First-principles data

Formula; Symmetry; Case; Theory; Remark; Result; experiment
Hg4N2ICl; P63/mmc; -; PET-OMat-S (machine-learned potential); -; incompressibility 46 GPa; -
CsRbPdS2; Imm2; neutral Li interstitial, 35-atom cell, from the pure elements; PBEsol; -; E_form 0.51 eV; -
Sc2RuGeSi(010); C2/m, #12; 8.1 Å film; HSE06; doubtful: it includes the strain energy of another functional's geometry; E_surf 2.18 J m⁻²; -
GeS2; P42/nmc; Te substituting for S, 1 in 16; PET-OMAD-S+D3(BJ) (machine-learned potential); -; substitution energy 1.03 eV; -
Ti-Nb-Mo-Al compound TiNbMo2Al12; I4/mmm, #139; neutral Mo-on-Al antisite defect (Mo_Al) (next to 8 Al, 2 Nb and 2 Ti), 32-atom cell; OFR2; -; density of states N(E) averaged over approximately EF ± 0.4 eV 0.403 states/eV per atom; -
titanium palladium antimonide TiPd5Sb; P4/mmm, #123; neutral Pd monovacancy (V_Pd) (10-fold site), 28-atom cell; HSEsol; -; density of states N(E) averaged over approximately EF ± 0.4 eV 0.361 states/eV per atom; -
Ni-Ag-Sn compound Ni3AgSn3; Cm, #8; (010) surface, 8.2 Å film; WC; -; electron work function 4.29 eV; -
Sc-Zn-Al compound Sc3ZnAl2; P4/mmm, #123; Zn-site Ga (Ga_Zn), 1 in 4; r²SCAN; doubtful; substitution energy -0.48 eV; -
TaRuPt2; P4/mmm; W substituting for Ta, 1 in 8; MACE-MPA-0 (machine-learned potential); -; substitution energy 1.83 eV; -
Ca-Nb-Au compound CaNb11Au4; C2, #5; middle pair; r²SCAN+SOC; doubtful: it includes the strain energy of another functional's geometry; defect–defect interaction energy (negative if attractive) -0.114 eV; -
MgSc2Pd3; P-3m1; (10-10) surface, 11.9 Å film; r²SCAN; -; "average nearest-neighbor distance 2.726 Å; film thickness t from the outermost nuclear positions 10.55 Å; minimum atomic pair distance r_min 2.636 Å"; -
zinc-blende boron monophosphide; F-43m, #216; -; PBEsol; doubtful; low-frequency dielectric constant 9.5; static permittivity 11